Computed values

crystal & symmetry & system & functional & remark & result & experiment \\
\hline
huntite-type LaFe$_3$B$_4$O$_{12}$ & - & neutral Fe vacancy, supercell size: 40 atoms & HSE & not the ground state & calculated largest energy gap near the Fermi level 1.527 eV; calculated highest occupied to lowest unoccupied eigenvalue gap 0.696 eV; M$_{tot}$ per cell 22 μ_B; maximum local spin moment 4.150 μ_B & - \\
palmierite-type Ba$_3$Nb$_2$O$_8$ & R$\bar{3}$m & substitutional Br impurity at the O site (2-fold site), substitution level 1/16 & GGA-PBEsol & - & calculated largest energy gap near the Fermi level 4.081 eV; calculated highest occupied to lowest unoccupied eigenvalue gap 0.000 eV & - \\
ordered GaSe$_{0.25}$S$_{0.75}$ & P$\bar{6}$m2 & - & rVV10 & - & calculated largest energy gap near the Fermi level 0.858 eV; calculated highest occupied to lowest unoccupied eigenvalue gap 0.858 eV & - \\
ZrCuSiAs-type LaZnAsO & - & substitutional Sb impurity at the As site, with 25% antimony & GGA-PBEsol & - & calculated largest energy gap near the Fermi level 0.299 eV; calculated highest occupied to lowest unoccupied eigenvalue gap 0.299 eV & undoped LaZnAsO (tetragonal ZrCuSiAs-type, P4/nmm): band gap = 1.5 eV (quoted from earlier work) \\
TlSbSe2 & P1 & P substituting for Se (site 1 of 8), 1 in 16 & r²SCAN & - & calculated largest energy gap near the Fermi level 0.907 eV; calculated highest occupied to lowest unoccupied eigenvalue gap 0.000 eV & undoped TlSbSe2 (monoclinic, P21): band gap = 0.82 eV (single crystal) \\
Ba$_2$Mg$_2$Sb$_3$ & P$\bar{1}$ & neutral H interstitial defect, supercell size: 28 atoms & HISS & - & calculated largest energy gap near the Fermi level 0.480 eV; calculated highest occupied to lowest unoccupied eigenvalue gap 0.480 eV; M$_{tot}$ per cell 1 μ_B; maximum local spin moment 0.184 μ_B & - \\
sillimanite (Al$_2$SiO$_5$) & - & substitutional H impurity at the O site (next to 1 Al and 1 Si), substitution level 1/20 & BEEF-vdW & - & calculated largest energy gap near the Fermi level 3.712 eV; calculated highest occupied to lowest unoccupied eigenvalue gap 1.202 eV & undoped Al2SiO5 (Pnma): band gap = 9.1 eV (single crystal, XPS valence edge plus core-level electron energy loss onset) \\
CaSb$_2$S$_4$ & P1 & neutral S vacancy (site 5 of 8), supercell size: 28 atoms & GW (G0W0 from PBEsol) & - & calculated largest energy gap near the Fermi level 1.762 eV; calculated highest occupied to lowest unoccupied eigenvalue gap 1.762 eV & - \\
chalcopyrite CdGeP$_2$ & - & - & r2SCANh & - & calculated largest energy gap near the Fermi level 1.843 eV; calculated highest occupied to lowest unoccupied eigenvalue gap 1.843 eV & band gap = 1.8 eV \\
ordered Si$_{0.5}$Ge$_{0.5}$ & Pnnm & substitutional P impurity at the Ge site, substitution level 1/16 & HSE & - & calculated largest energy gap near the Fermi level 1.058 eV; calculated highest occupied to lowest unoccupied eigenvalue gap 0.000 eV & Si0.5Ge0.5 (alloy, amorphous): optical gap = 1.43 eV (film, hydrogenated a-Si,Ge:H, about 50 at.% Ge, magnetron sputtered, Tauc plot) \\
In$_2$AlP$_3$ & C222 & neutral P interstitial, supercell size: 24 atoms & SCAN+rVV10 & - & calculated largest energy gap near the Fermi level 0.313 eV; calculated highest occupied to lowest unoccupied eigenvalue gap 0.000 eV & - \\
scheelite ZrGeO$_4$ & - & substitutional vanadium impurity at the Ge site, substitution level 1/8 & DSH & doubtful & calculated largest energy gap near the Fermi level 5.146 eV & - \\
wolframite InTaO$_4$ & P2/c & substitutional Ge impurity at the In site, substitution level 1/4 & vdW-DF & doubtful: the moment doesn't fit the electron count, so bands are partly filled on this k-mesh & calculated largest energy gap near the Fermi level 2.168 eV; calculated highest occupied to lowest unoccupied eigenvalue gap 0.000 eV & - \\
Ag$_2$RuBr$_6$ & - & neutral Ru vacancy in a sheet, supercell size: 36 atoms & HSE12s & doubtful & calculated largest energy gap near the Fermi level 0.746 eV; M$_{tot}$ per cell 2 μ_B & - \\
ordered Mg$_{0.5}$Zn$_{0.5}$O & P3m1 & substitutional In impurity at the Zn site, substitution level 1/9 & r2SCAN+D3(BJ) & - & calculated largest energy gap near the Fermi level 1.985 eV; calculated highest occupied to lowest unoccupied eigenvalue gap 0.000 eV & Mg0.5Zn0.5O (alloy, P63mc): band gap = 4.5 eV (film) \\
SbAuF6 & P-1 & Cl substituting for F (site 2 of 3), 1 in 24 & MS-B86bl & - & calculated largest energy gap near the Fermi level 1.739 eV; calculated highest occupied to lowest unoccupied eigenvalue gap 1.739 eV & - \\
CaAl2O4 & P21/m & Be substituting for Al (site 2 of 2), 1 in 8 & DD-r2SCANH & - & calculated largest energy gap near the Fermi level 6.126 eV; calculated highest occupied to lowest unoccupied eigenvalue gap 1.796 eV; maximum local spin moment 0.708 μ_B & - \\
NaSc₇C₆ & P1 & intermediate pair configuration & HSE & - & calculated largest energy gap near the Fermi level 0.842 eV; calculated highest occupied to lowest unoccupied eigenvalue gap 0.000 eV & - \\
ordered Cd$_{0.5}$Zn$_{0.5}$Te & P1 & - & LDA & - & calculated largest energy gap near the Fermi level 0.641 eV; calculated highest occupied to lowest unoccupied eigenvalue gap 0.641 eV & - \\
In$_5$GaP$_4$As$_2$ & P$\bar{4}$m2 & substitutional Ge impurity at the In site (next to 2 As and 2 P), substitution level 1/10 & HSE & - & calculated largest energy gap near the Fermi level 0.692 eV; calculated highest occupied to lowest unoccupied eigenvalue gap 0.000 eV & - \\
SrSiO3 & Pm-3m & Cr substituting for Si, 1 in 8 & HSE & - & calculated largest energy gap near the Fermi level 1.544 eV; calculated highest occupied to lowest unoccupied eigenvalue gap 1.291 eV; M$_{tot}$ per cell 2 μ_B; maximum local spin moment 1.970 μ_B & - \\
CrOF$_3$ & P4$_1$ & substitutional Mn impurity at the Cr site, substitution level 1/8 & HSE & - & calculated largest energy gap near the Fermi level 3.417 eV; calculated highest occupied to lowest unoccupied eigenvalue gap 3.417 eV; M$_{tot}$ per cell 9 μ_B; maximum local spin moment 2.540 μ_B & - \\
GaBNP & - & neutral Ga antisite on the B site in a sheet, supercell size: 32 atoms & HISS & - & calculated largest energy gap near the Fermi level 2.543 eV; calculated highest occupied to lowest unoccupied eigenvalue gap 2.543 eV & - \\
SiO2 & C2/c & Br substituting for O (site 1 of 3), 4.17% Br & HISS & doubtful & calculated largest energy gap near the Fermi level 3.357 eV & undoped SiO2 (phase not stated): band gap = 9.0 eV (300 K) \\